DFT results

Task: estimate the DFT (PBEsol) result for neutral Ag_P in Ag2NaPS4 in I-42m (relative to the pure elements, supercell of 32 atoms).
Answer: ΔE_f 4.30 eV

Task: estimate the DFT (r2SCAN) result for neutral Cu_i in NaO in P63/mmc (simulation box of 32 atoms).
Answer: maximum displacement of a host atom from its unrelaxed position 1.187 Å

Q: What does DFT (r2SCAN) give for Hf2Zr3Sb3 in P63/mcm?
A: The unit-cell parameter a is 8.455 Å and the lattice parameter c is 5.735 Å.

Task: estimate the DFT (r2SCAN) result for O10SSeSn2 in C2.
Answer: arithmetic mean of the Voigt and Reuss shear moduli 30.23 GPa, Young's modulus (Voigt–Reuss–Hill average) 78.17 GPa, mixing energy relative to SnSO5 and SnSeO5 in the C2/c structure 5.650 meV/atom, Voigt-Reuss-Hill Poisson ratio ν_VRH 0.293, polycrystalline longitudinal sound velocity 4.858 km/s and transverse acoustic velocity v_T in polycrystalline form 2.628 km/s

Q: What does DFT (r2SCAN) give for MgNiSn2 in Cmmm?
A: The unit-cell parameter a is 4.600 Å, the length of lattice vector b is 11.93 Å, the lattice parameter c is 3.078 Å, the ρ_calc is 6.297 g/cm^3, the mean nearest-neighbour distance is 2.626 Å and the min. internuclear distance is 2.579 Å.

Task: estimate the r2SCAN+SOC result for Mg4Ag6InHg in P2/m.
Answer: electronic density of states near the Fermi level (within about 0.4 eV) 0.233 states/eV per atom

Q: What does r2SCAN+rVV10 give for InS4Sb in P2/m?
A: The unit-cell parameter a is 5.900 Å, the length of lattice vector b is 3.666 Å, the lattice parameter c is 6.382 Å, the ρ_calc is 4.389 g/cm^3, the mean nearest-neighbour distance is 2.539 Å and the conventional-cell β is 90.21 deg.

Q: What does DFT (r2SCAN) give for Al_Si in Hf2PdSi2 in Immm (1 in every 16 substituted)?
A: The electronic density of states near the Fermi level (within about 0.4 eV) is 0.508 states/eV per atom.

Q: What does MACE-MPA-0+D3(BJ) (machine-learned potential) give for In2Ga2AlP4Sb in Pm?
A: The incompressibility is 74 GPa.

Task: estimate the DFT (r2SCAN) result for CdHgZn2Se4 in Pmm2.
Answer: unit-cell parameter a 4.155 Å, length of lattice vector b 8.303 Å and lattice parameter c 5.978 Å

Q: What does r2SCAN+rVV10 give for neutral Mg_Co in CoMgRuV in F-43m (simulation box of 32 atoms) (remark: doubtful: the average over energy may be far from the value at the Fermi level itself, and can even change the other way)?
A: The electronic density of states near the Fermi level (within about 0.4 eV) is 0.377 states/eV per atom.

Task: estimate the hybrid DFT (HSE06) result for neutral Ti_S (3-fold site) in a sheet of S3Ti (simulation box of 32 atoms).
Answer: distance between the outermost atomic planes 5.936 Å and maximum displacement of a host atom from its unrelaxed position 1.057 Å

Q: What does DFT (PBEsol) give for a neutral Ga vacancy in Mn2ZnGa in P4/mmm (32-atom cell, from the pure elements)?
A: The ΔE_f is 2.79 eV.

Q: What does r2SCAN+D3(BJ) give for neutral v_P (site 4 of 4) in P in Amm2 (simulation box of 24 atoms)?
A: The mean outward displacement of first-shell atoms from the defect site is -0.153 Å and the maximum displacement of a host atom from its unrelaxed position is 0.801 Å.

Task: estimate the DFT (PBEsol) result for AgCl3Mg in R-3 (remark: without LO-TO splitting).
Answer: top zone-centre optical mode 292 cm-1

Q: What does DFT (PBEsol) give for the (10-10) GaRu3Ti2 surface in P-3m1 (d_slab = 3.7 Å)?
A: The E_vac − E_F is 4.38 eV.

Q: What does DFT (LDA) give for ordered Cd0.75Zn0.25S in R3m?
A: The computed maximum gap around the Fermi energy is 0.894 eV and the computed E_gap (HOMO-LUMO) is 0.894 eV.

Q: What does vdW-DF give for a two-dimensional structure of S2Se4Zr3 in C2/m (layer count 3)?
A: The ionization potential (IP) is 5.83 eV.

Q: What does N12 give for the (10-10) Au4YZn3 surface in R-3m (d_slab = 3.8 Å) (remark: doubtful)?
A: The electronic density of states near the Fermi level (within about 0.2 eV) is 0.477 states/eV per atom.

Q: What does PET-MAD-S 1.6 (machine-learned potential) give for GeTaW in P-62m?
A: The frequency of the lowest Γ-point optical mode (negative values denote imaginary frequencies) is 67.87 cm-1.

Task: estimate the DFT (r2SCAN) result for the (001) AgNiO2 surface in C2/c (d_slab = 9.9 Å).
Answer: E_vac − E_F 5.05 eV

Q: What does WC give for the (110) Ag2Mg3Rh surface in P4/mmm (d_slab = 11.2 Å)?
A: The E_vac − E_F is 3.76 eV.

Task: estimate the DFT (PBEsol) result for InSbSn in F-43m.
Answer: volume 31.2 A^3/atom

Task: estimate the DFT (PBEsol) result for Ni5S8 in C2/m.
Answer: ΔH_f -0.39 eV atom⁻¹

Q: What does hybrid DFT (HSE06) give for a film, in (10-11) orientation, of As2LaMg2 (roughly 10 angstroms thick, using the ordered phase's crystallographic axes, outermost arsenic atoms replaced by antimony)?
A: The computed band gap is 0.00 eV.

Task: estimate the DFT (PBEsol) result for the (11-20) GaHf2N surface in R-3m (d_slab = 9.5 Å).
Answer: surface energy per unit area 2.11 J m-2

Task: estimate the DD-RSH-CAM result for Ti_Zn (site 2 of 3) in Mo2O9Zn3 in P21/m (1 in every 6 substituted).
Answer: computed maximum gap around the Fermi energy 2.216 eV, computed E_gap (HOMO-LUMO) 1.727 eV, total spin moment per cell 2 Bohr magnetons and largest local spin magnetic moment μ_spin 0.725 Bohr magnetons

Q: What does HISS give for the (11-20) LaO3Sc surface in P-6m2 (d_slab = 17.8 Å)?
A: The computed E_g^dir is 3.093 eV.
As measured, bulk LaO3Sc (Pnma) has a band gap of 6.0 eV (onset of optical conductivity).

Task: estimate the DFT (r2SCAN) result for a neutral Nb-on-Si antisite in NbSi2 in P3112 (27-atom cell).
Answer: mean outward displacement of first-shell atoms from the defect site 0.019 Å and maximum displacement of a host atom from its unrelaxed position 0.104 Å

Q: What does mBEEF give for InLa4Rh in C2/c?
A: The electronic density of states near the Fermi level (within about 0.4 eV) is 0.972 states/eV per atom.

Task: estimate the hybrid DFT (HSE06) result for the (001) CuFe2Pd6 surface in Fmmm (d_slab = 11.6 Å).
Answer: computed band gap 0.00 eV

Task: estimate the DFT (r2SCAN) result for Hg_Ag in AgBiF5 in C2/c (1 in every 4 substituted).
Answer: electronic density of states near the Fermi level (within about 0.4 eV) 0.205 states/eV per atom